First-principles data

Formula; Space group; System; Functional; Remark; Result; experimental value
intermetallic Mn3Rh; -; (111)-oriented slab, ≈8 Å thick, Mn → Ir substitution at the outermost Mn sites; BLYP; doubtful; mean density of states in a window of roughly ±0.2 eV centred on E_F 1.182 states/eV per atom; -
ZrSn2S2Se4; #8; freestanding sheet, 2 layers thick; r2SCAN+D3(BJ); -; cleavage energy 0.3 J m⁻²; -
Cu2ZrS3; C2/m; -; DFT-r2SCAN; doubtful; hole effective mass (harmonic mean over directions) 1.078 m0; -
PbPo; Fm-3m; (001) surface, 16.4 Å film; DFT-HSE06; -; calculated minimum direct energy gap 0.780 eV; -
D019 Ti3Al; -; Au(Al), on 1 of 6 sublattice sites; DFT-PBEsol; -; substitutional energy 0.3 eV; -
tantalum vanadium carbide TaV5C4; #12; (100) surface, 6.1 Å thick; DFT-PBEsol; -; mean density of states in a window of roughly ±0.2 eV centred on E_F 1.053 states/eV per atom; -
intermetallic Hf2TaAu; #123; -; DFT-PBEsol; doubtful: it relaxed to a cell whose proportions differ from the given one's by over 8%; mean density of states in a window of roughly ±0.4 eV centred on E_F 0.946 states/eV per atom; -
Ba5V5O14; P-3m1; Lu substituting for Ba (9-fold site), 1 in 5; MS0; doubtful: it includes the strain energy of another functional's geometry; substitutional energy 1.6 eV; -
BaCuBSe3; #12; (001) surface, 7.1 Å thick; SCAN+rVV10; -; calculated E_gap 1.4 eV; -
MgGeO3; #8; -; DFT-r2SCAN; -; atomic volume 11 A^3/atom; MgGeO3 (C2/c): volume = 10.88 Å³/atom (293 K, diffraction)
La6Ru2Zn; C2/m; Ga substituting for Zn, 1 in 4; DFT-r2SCAN; -; substitutional energy -0.6 eV; -
InRhF6; C2/m; sheet, 2 layers; HSE06+D3; -; "calculated minimum direct energy gap 4.038 eV; hole effective mass (harmonic mean over directions) 4.668 m0"; -